RbLaTiO4 (P4/nmm) / r²SCAN / average volume per atom 14.8 Å³ per atom
BaThO$_{3}$ (Cmcm) / r²SCAN / average volume per atom 18.2 Å³ per atom [experiment: BaThO3 (Pm-3m): volume = 17.98 Å³/atom (diffraction)]
K$_{3}$CrO$_{4}$ (I$\bar{4}$2m) / r2SCAN+U / average volume per atom 18.2 Å³ per atom
Ag3BO3 (R32) / r2SCAN+rVV10 / average volume per atom 13.0 Å³ per atom [experiment: volume = 13.59 Å³/atom (diffraction)]
Sc$_{2}$HfAu$_{4}$Al$_{2}$ (Amm2), non-spin-polarized / r²SCAN / average volume per atom 18.4 Å³ per atom
Mg$_{3}$SbAs (Pnma) / r2SCAN+rVV10 / average volume per atom 26.2 Å³ per atom
NdZn2Ga2 (I4/mmm) / r²SCAN / average volume per atom 18.8 Å³ per atom
PbFCl-type CaHBr / r2SCAN+rVV10 / average volume per atom 19.3 Å³ per atom [experiment: volume = 19.62 Å³/atom (diffraction)]
Ge-III / GGA-PBE / average volume per atom 21.5 Å³ per atom [experiment: volume = 20.45 Å³/atom (diffraction)]
ZrTaSi (P4/nmm) / GGA-PBE / average volume per atom 18.3 Å³ per atom
ordered HoOBr$_{0.6}$Cl$_{0.4}$ (P4/n) / r2SCAN+rVV10 / average volume per atom 20.5 Å³ per atom
KNi$_{2}$F$_{5}$ (C2/m) / r2SCAN+rVV10 / average volume per atom 12.3 Å³ per atom
La$_{2}$MgAg$_{2}$ (P4/mbm) / r²SCAN / average volume per atom 27.8 Å³ per atom
Mg$_{3}$Pd$_{4}$Pt$_{2}$Cu$_{3}$ (P$\bar{4}$m2), non-spin-polarized / r²SCAN / average volume per atom 14.2 Å³ per atom
Dy$_{2}$Se$_{3}$ (Pnma) / GGA-PBE / average volume per atom 24.6 Å³ per atom
In$_{3}$PO$_{4}$ (R3) / r2SCAN+U / average volume per atom 17.8 Å³ per atom